Calculated properties

monoclinic Ag2Zn8Ga [C2/m], (001) surface, 6.3-Å-thick slab; HSE06 (remark: doubtful: the k-mesh, or the interpolation on it, may be too coarse); work function φ: 4.3 eV
Ni4Ag3In3 [P-3m1], neutral Ni vacancy (site 2 of 2), 30-atom cell; r2SCAN; density of states within about 0.4 eV of the Fermi energy: 0.548 states/eV per atom
tetragonal CaZn4Si3 [P4/mmm], neutral Si monovacancy (V_Si) (8-fold site), 32-atom simulation cell, with respect to the elemental phases; r2SCAN; ΔEf: 0.2 eV
orthorhombic FeNi5Pt8In2 [Fmmm]; r2SCAN; ΔEf: -0.3 eV per atom
VIr3 [P63/mmc], (0001) surface, 4.3 Å film; r2SCAN+SOC; density of states within about 0.2 eV of the Fermi energy: 1.171 states/eV per atom
trigonal Ca2IrZn6 [P-3m1]; PET-OMat-S (machine-learned potential); wavenumber of the lowest-lying optical phonon at the Brillouin zone centre (negative if imaginary): 71.39 cm^-1
triclinic Li2AgMnCl6 [P1], neutral Cl monovacancy (V_Cl) (site 3 of 6), 30-atom simulation cell, with respect to the elemental phases; LDA (remark: doubtful: it includes the strain energy of another functional's geometry); ΔEf: 2.0 eV
rhombohedral In2Al6As3Sb5 [R3m], neutral As-on-Sb antisite (As_Sb) (site 3 of 5), 48-atom simulation cell, with respect to the elemental phases; r2SCAN (remark: doubtful: it includes the strain energy of another functional's geometry); ΔEf: -0.6 eV
trigonal ordered In0.75Al0.25As [P3m1], (11-20) surface, 6.3-Å-thick slab; r2SCAN+rVV10; theoretical band gap: 1.3 eV
LaAgSeTe [P21/c], S substituting for Te, 1 in 8; HSE06 (remark: doubtful: it includes the strain energy of another functional's geometry); ΔE_sub: -0.2 eV
hexagonal RuPt [P-6m2], (11-20) surface, 6.9-Å-thick slab; LDA; density of states within about 0.2 eV of the Fermi energy: 1.550 states/eV per atom
tetragonal Mg2ScZn [P4mm], Cd incorporated on the Zn sublattice (Cd_Zn), 1 in every 8 substituted; LDA (remark: doubtful: it includes the strain energy of another functional's geometry); ΔE_sub: 0.1 eV
tetragonal MnFe3Co2Si2 [P-4m2]; PBEsol; formation energy referenced to the F-43m phases of Mn2CoSi and Fe2CoSi: -6.731 meV per atom
β-SeO2, vanadium incorporated on the Se sublattice (site 2 of 2), 1 in every 8 substituted; rVV10; total spin moment per cell: 1 μ_B; maximum spin magnetic moment on a single atom: 0.728 μ_B
rhombohedral Na3MoO3F3 [R3]; PBEsol; compression modulus: 47 GPa
alpha-MoB2, Cl incorporated on the B sublattice (Cl_B), 1 in every 16 substituted; r2SCAN; density of states within about 0.4 eV of the Fermi energy: 0.386 states/eV per atom
tetragonal FeRh5Ga4 [P4/mmm], (110) surface, 8.4-Å-thick slab; HSE06; work function φ: 4.8 eV
hexagonal Ta2MoCrN4 [P-6m2], (11-20) surface, 5.7-Å-thick slab; r2SCAN; density of states within about 0.2 eV of the Fermi energy: 0.325 states/eV per atom; degree of spin polarisation around EF: 20.93 %
tetragonal RhSn2 [I4/mcm], (101) surface, 6.4-Å-thick slab; BEEF-vdW; theoretical band gap: 0.0 eV; vs experiment: bulk RhSn2 (C16, I4/mcm): band gap = 0 eV (a metal, no gap)
CaMgIn [P31m], neutral Mg-on-Ca antisite, 27-atom cell, from the pure elements; HSE06 (remark: doubtful: it includes the strain energy of another functional's geometry); ΔEf: 0.8 eV
monoclinic Sc2Ge2Se5 [Cm], (010) surface, 8.2-Å-thick slab; HSE06; theoretical direct band gap: 2.221 eV
triclinic MgGa2S2Te2 [P1]; r2SCAN; Debye temperature ΘD from the average sound velocity: 236.1 K
tetragonal Sn2TiO4 [P4_2/mbc]; HSE06; theoretical largest gap near EF: 2.057 eV; theoretical highest occupied to lowest unoccupied eigenvalue gap: 2.057 eV; vs experiment: band gap = 1.5 eV (powder, surface photovoltage spectroscopy)
tetradymite-type Sb2SeTe2, Ge incorporated on the Sb sublattice (Ge_Sb), 1 in every 14 substituted; LDA (remark: doubtful: it includes the strain energy of another functional's geometry); ΔE_sub: 0.3 eV
monoclinic Y6N5F [C2/m]; optPBE-vdW; theoretical band gap: 0.0 eV
tetragonal PdCu4Zn5 [P4/mmm], (110) surface, 8.3-Å-thick slab; SOGGA (remark: doubtful); density of states within about 0.2 eV of the Fermi energy: 0.425 states/eV per atom
monoclinic Ba2Sn3PbTe6 [Cm]; PBEsol; CBM effective mass: 0.17 m_e
tetragonal LaAgCuGe2 [I-4m2], neutral interstitial La (La_i), 25 atoms per supercell; r2SCAN; density of states within about 0.4 eV of the Fermi energy: 0.299 states/eV per atom
tetragonal Ba2SrMg [P4/mmm]; r2SCAN; density of states within about 0.4 eV of the Fermi energy: 1.189 states/eV per atom
triclinic In2Ga5Sb7 [P1]; r2SCAN; theoretical largest gap near EF: 0.249 eV; theoretical highest occupied to lowest unoccupied eigenvalue gap: 0.249 eV
MgLaNO [Pmc21], neutral N vacancy, 32-atom cell; r2SCAN; total spin moment per cell: 1 μ_B; maximum spin magnetic moment on a single atom: 0.040 μ_B
trigonal Ti6GaSn2 [P31m], neutral interstitial Sn (Sn_i), 27-atom simulation cell, with respect to the elemental phases; HSE06 (remark: doubtful: it includes the strain energy of another functional's geometry); ΔEf: 4.3 eV